RbB3N2H12 (P21/c): calculated and measured properties

Volume: expt.: 9.68 Å³/atom (298 K, diffraction) | calculated: r2SCAN 9.44 Å³/atom